| formula | symmetry | system | lab value | functional | result |
|---|---|---|---|---|---|
| Y2In3GaN6 | Pmm2 | at 4 GPa | - | DFT-PBEsol | lattice constant a 3.279 Å; lattice constant b 4.678 Å; lattice constant c 9.769 Å; density 7.492 g/cm³; mean distance to the nearest neighbour 2.278 Å; mean distance from the Ga site to its 6 nearest neighbours 2.248 Å |
| AlN | P-6m2 | - | AlN (wurtzite, P63mc): band gap = 6.2 eV (298 K) | GLLB-SC | calculated band gap 1.95 eV |
| Pt2Ni3Cu5 | C2/m | +1.5% [100] uniaxial strain | - | DFT-PBE | lattice constant a 4.537 Å; lattice constant b 12.98 Å; lattice constant c 4.507 Å; density 11.75 g/cm³; mean distance to the nearest neighbour 2.558 Å; shortest distance from Ni to its first shell of neighbours 2.552 Å |
| monoclinic KO3Cl | - | +0.75% [100]/[010] shear strain | unstrained KO3Cl (P21/m): static permittivity = 5.1 (298 K, at 60 MHz) | DFT-PBEsol | static dielectric constant 5.1 |
| CdZnSSe | P3m1 | in the HgZnSSe lattice | Cd0.5Zn0.5S0.5Se0.5 (wurtzite, P63mc): band gap = 2.43 eV (film, 300 K, optical transmission) | AM05 | calculated band gap 1.18 eV |
| CuAu-type MgIn | - | ε_biax = +1% in the (110) plane | - | PW91 | density of states within about 0.2 eV of the Fermi level 0.423 states/eV per atom; mean Fermi velocity 12.48 10⁵ m/s |
| HfSi | P63/mmc | NiAs-type starting geometry | - | DFT-PBE | density of states within about 0.4 eV of the Fermi level 0.363 states/eV per atom; energy relative to the Cmmm structure 17.64 meV/atom |
| B2 NiAl | Pm-3m | -1.5% biaxial strain in the (111) plane | unstrained NiAl (Pm-3m): volume = 11.96 Å³/atom (diffraction) | PET-MAD-S 1.6 (machine-learned potential) | volume 11.4 Å³/atom |
| Cd2SeTe | R3m | - | - | DFT (LDA) | volume 30.2 Å³/atom |
| TaSb2PO10 | Amm2 | - | - | DFT-PBEsol | calculated band gap 1.14 eV |
| KAgCl2 | P-3m1 | - | - | DFT-r2SCAN | formation energy -1.37 eV/atom |
| LaPdFeGe2 | F222 | ε_biax = -2.4% in the (001) plane | - | PET-OMat-S (machine-learned potential) | volume 18.6 Å³/atom |